Within Boltzmann equation in r²SCAN, tetragonal NaCa2LaF8 (space group #139) is found to have a Wigner coherence term as a fraction of the total lattice thermal conductivity at 300 K (r2SCAN, Boltzmann transport) of 17.00 %, a ratio of maximum to minimum directional lattice thermal conductivity at 300 K from the Boltzmann transport equation with the r2SCAN functional of 1.03, a lattice thermal conductivity along the least conductive direction at 300 K (BTE, r2SCAN) of 3.24 W/mK, an average phonon linewidth-to-frequency ratio at 300 K from the Boltzmann transport equation with r2SCAN of 4.60 % and a directionally averaged lattice contribution to the thermal conductivity at 300 K (DFT, r2SCAN) of 3.31 W/mK. orthorhombic Al8SiO14 (space group #26) was studied in Boltzmann equation in r²SCAN+rVV10, where its Wigner coherence term as a fraction of the total lattice thermal conductivity at 300 K (r2SCAN, Boltzmann transport) equals 4.27 % and its average phonon linewidth-to-frequency ratio at 300 K from the Boltzmann transport equation with r2SCAN equals 0.87 %. Within Boltzmann equation in r²SCAN, tetragonal Sr4OF6 (space group #137) is found to have a Wigner coherence term as a fraction of the total lattice thermal conductivity at 300 K (r2SCAN, Boltzmann transport) of 8.08 %, a ratio of maximum to minimum directional lattice thermal conductivity at 300 K from the Boltzmann transport equation with the r2SCAN functional of 1.07, a lattice thermal conductivity along the least conductive direction at 300 K (BTE, r2SCAN) of 4.93 W/mK, an average phonon linewidth-to-frequency ratio at 300 K from the Boltzmann transport equation with r2SCAN of 2.44 % and a directionally averaged lattice contribution to the thermal conductivity at 300 K (DFT, r2SCAN) of 5.18 W/mK. tetragonal NiSi3P4 (space group #121) was studied in Boltzmann equation in r²SCAN, where its Wigner coherence term as a fraction of the total lattice thermal conductivity at 300 K (r2SCAN, Boltzmann transport) equals 0.26 %, its ratio of maximum to minimum directional lattice thermal conductivity at 300 K from the Boltzmann transport equation with the r2SCAN functional equals 1.16, its lattice thermal conductivity along the least conductive direction at 300 K (BTE, r2SCAN) equals 41.93 W/mK, its average phonon linewidth-to-frequency ratio at 300 K from the Boltzmann transport equation with r2SCAN equals 0.40 % and its directionally averaged lattice contribution to the thermal conductivity at 300 K (DFT, r2SCAN) equals 46.4 W/mK. Experiment gives it a thermal conductivity of 10 W/(m K) (polycrystal, 300 K, PPMS thermal transport option). Within Boltzmann equation in r²SCAN, Hf3SnO8 (space group P2) is found to have a Wigner coherence term as a fraction of the total lattice thermal conductivity at 300 K (r2SCAN, Boltzmann transport) of 2.68 %, a ratio of maximum to minimum directional lattice thermal conductivity at 300 K from the Boltzmann transport equation with the r2SCAN functional of 1.55, a lattice thermal conductivity along the least conductive direction at 300 K (BTE, r2SCAN) of 8.49 W/mK, an average phonon linewidth-to-frequency ratio at 300 K from the Boltzmann transport equation with r2SCAN of 1.28 %, an average lattice thermal conductivity at 300 K from the Boltzmann transport equation with r2SCAN of 11.41 W/mK and an average lattice thermal conductivity at 300 K for a grain size of 20 nm (r2SCAN) of 4.23 W/mK. 4H-silicon carbide was studied in Boltzmann equation in r²SCAN, where its Wigner coherence term as a fraction of the total lattice thermal conductivity at 300 K (r2SCAN, Boltzmann transport) equals 0.08 %, its ratio of maximum to minimum directional lattice thermal conductivity at 300 K from the Boltzmann transport equation with the r2SCAN functional equals 1.26, its lattice thermal conductivity along the least conductive direction at 300 K (BTE, r2SCAN) equals 341.51 W/mK, its average phonon linewidth-to-frequency ratio at 300 K from the Boltzmann transport equation with r2SCAN equals 0.13 %, its average lattice thermal conductivity at 300 K from the Boltzmann transport equation with r2SCAN equals 400.10 W/mK and its average lattice thermal conductivity at 300 K for a grain size of 20 nm (r2SCAN) equals 31.5 W/mK. In experiments on it, the thermal conductivity is 4.9 W/(cm K) (4H, very high purity, lightly n-type). tetragonal AgMg2GaTe4 (space group #121) was studied in Boltzmann equation in r²SCAN, where its Wigner coherence term as a fraction of the total lattice thermal conductivity at 300 K (r2SCAN, Boltzmann transport) equals 2.73 %, its ratio of maximum to minimum directional lattice thermal conductivity at 300 K from the Boltzmann transport equation with the r2SCAN functional equals 1.01, its lattice thermal conductivity along the least conductive direction at 300 K (BTE, r2SCAN) equals 2.70 W/mK, its average phonon linewidth-to-frequency ratio at 300 K from the Boltzmann transport equation with r2SCAN equals 1.55 % and its average lattice thermal conductivity at 300 K from the Boltzmann transport equation with r2SCAN equals 2.71 W/mK. Within Boltzmann equation in r²SCAN, monoclinic Mg4ZnO5 (space group #12) is found to have a Wigner coherence term as a fraction of the total lattice thermal conductivity at 300 K (r2SCAN, Boltzmann transport) of 4.58 %, a ratio of maximum to minimum directional lattice thermal conductivity at 300 K from the Boltzmann transport equation with the r2SCAN functional of 1.86, a lattice thermal conductivity along the least conductive direction at 300 K (BTE, r2SCAN) of 11.38 W/mK, a mean relative phonon linewidth at 300 K (r2SCAN) of 1.4 % and a directionally averaged lattice contribution to the thermal conductivity at 300 K (DFT, r2SCAN) of 16.25 W/mK. GaAlP2 (space group P-4m2) was studied in Boltzmann equation in r²SCAN, where its Wigner coherence term as a fraction of the total lattice thermal conductivity at 300 K (r2SCAN, Boltzmann transport) equals 0.10 %, its ratio of maximum to minimum directional lattice thermal conductivity at 300 K from the Boltzmann transport equation with the r2SCAN functional equals 1.32, its r2SCAN phonon thermal conductivity κph in the direction of poorest heat conduction at 300 K equals 43.3 W/mK, its average phonon linewidth-to-frequency ratio at 300 K from the Boltzmann transport equation with r2SCAN equals 0.44 % and its average lattice thermal conductivity at 300 K from the Boltzmann transport equation with r2SCAN equals 52.56 W/mK. MgTe (space group F-43m) was studied in Boltzmann equation in r²SCAN, where its Wigner coherence term as a fraction of the total lattice thermal conductivity at 300 K (r2SCAN, Boltzmann transport) equals 0.63 %, its ratio of maximum to minimum directional lattice thermal conductivity at 300 K from the Boltzmann transport equation with the r2SCAN functional equals 1.00, its lattice thermal conductivity along the least conductive direction at 300 K (BTE, r2SCAN) equals 18.18 W/mK, its average phonon linewidth-to-frequency ratio at 300 K from the Boltzmann transport equation with r2SCAN equals 0.78 % and its directionally averaged lattice contribution to the thermal conductivity at 300 K (DFT, r2SCAN) equals 18.2 W/mK. rhombohedral ScIn(BO3)2 (space group #148) was studied in Boltzmann equation in r²SCAN, where its Wigner coherence term as a fraction of the total lattice thermal conductivity at 300 K (r2SCAN, Boltzmann transport) equals 2.07 %, its ratio of maximum to minimum directional lattice thermal conductivity at 300 K from the Boltzmann transport equation with the r2SCAN functional equals 1.16, its r2SCAN phonon thermal conductivity κph in the direction of poorest heat conduction at 300 K equals 12.7 W/mK, its average phonon linewidth-to-frequency ratio at 300 K from the Boltzmann transport equation with r2SCAN equals 1.10 % and its average lattice thermal conductivity at 300 K from the Boltzmann transport equation with r2SCAN equals 14.02 W/mK. Within Boltzmann equation in r²SCAN, chalcopyrite cadmium silicon arsenide (space group #122) is found to have a Wigner coherence term as a fraction of the total lattice thermal conductivity at 300 K (r2SCAN, Boltzmann transport) of 1.53 %, a ratio of maximum to minimum directional lattice thermal conductivity at 300 K from the Boltzmann transport equation with the r2SCAN functional of 1.12, a lattice thermal conductivity along the least conductive direction at 300 K (BTE, r2SCAN) of 7.08 W/mK, an average phonon linewidth-to-frequency ratio at 300 K from the Boltzmann transport equation with r2SCAN of 0.99 % and an average lattice thermal conductivity at 300 K from the Boltzmann transport equation with r2SCAN of 7.65 W/mK.